First-principles data

Task: estimate the LAK result for Ti₂RhPtGa₂ (space group #187).
Answer: computed bandgap 0.0 eV

Task: estimate the DD-RSH-CAM result for Ga₂AlP₂As (space group #119) (-2.25% isotropic strain within the (001) plane).
Answer: computed bandgap 1.9 eV

Task: estimate the DD-PBE0 result for CdI₃ (space group #5).
Answer: computed bandgap 3.3 eV

Q: What does HSE give for BaYF5 (space group P4/mmm) (-2.25% biaxial strain in the (001) plane)?
A: The computed bandgap is 8.7 eV.

Task: estimate the HSE result for zinc-blende gallium antimonide (+2% isotropic strain within the (001) plane).
Answer: computed bandgap 0.5 eV
When unstrained GaSb (cubic, F-43m) is measured, the band gap is 0.7 eV (300 K).

Q: What does B1WC give for ordered chalcopyrite zinc tin phosphide?
A: The computed bandgap is 1.7 eV.
Experiment gives it a band gap of 1.66 eV (chalcopyrite, at Γ).

Q: What does HSEsol give for ω-titanium (uniaxially strained by -1.5% along [0001])?
A: The computed bandgap is 0.0 eV.
As measured, unstrained Ti (P63/mmc) has a band gap of 0 eV (a metal, no gap).

Task: estimate the vdW-DF3-opt1 result for B₃N₂P (space group #119) (12 GPa).
Answer: computed bandgap 1.2 eV

Q: What does GGA-PBEsol give for SrAuGa₃ (space group #107)?
A: The computed bandgap is 0.0 eV.

Task: estimate the WC result for MnCoPtNi (space group #47) (+0.75% isotropic strain within the (001) plane).
Answer: computed bandgap 0.0 eV

Task: estimate the HSE result for HgCd3Te4 (space group I-42m).
Answer: computed bandgap 1.1 eV
In the lab, Cd0.75Hg0.25Te (alloy, F-43m) shows an optical gap of 1.15 eV (film, electrodeposited as x = 0.72, annealed at 300 C with Hg loss, optical absorption).

Q: What does HSE06+D3 give for VSeBr (space group #11) (2 GPa) (remark: doubtful: the k-points may have missed a band edge, or a crossing of bands)?
A: The computed bandgap is 1.1 eV.

Task: estimate the HSE result for palmierite-type strontium orthovanadate.
Answer: computed bandgap 5.4 eV
Experimentally, it has an optical gap of 3.75 eV (powder, diffuse reflectance edge).

Q: What does HSE give for Mg₂SeTe (space group #156) (3 GPa)?
A: The computed bandgap is 2.8 eV.

Task: estimate the HSE result for HfMoCN (space group #174).
Answer: computed bandgap 0.0 eV

Q: What does r²SCAN give for Li2CdSiSe2Te2 (space group Fmm2)?
A: The computed bandgap is 1.3 eV.